DFT results

compound & space group & system & measured & method & electronic DOS in a window of about ±0.2 eV centered on the Fermi energy [states/eV per atom] & spin polarisation in the vicinity of the Fermi level [%] & maximum spin magnetic moment on a single atom [μ_B] \\
\hline
BaMn$_{2}$As$_{2}$ & I4/mmm & under 20 GPa & BaMn2As2 (ThCr2Si2 type, I4/mmm) at ambient pressure: ordered moment 3.9 μB (for Mn) & optB88-vdW & 0.625 & -8.91 & 1.545 \\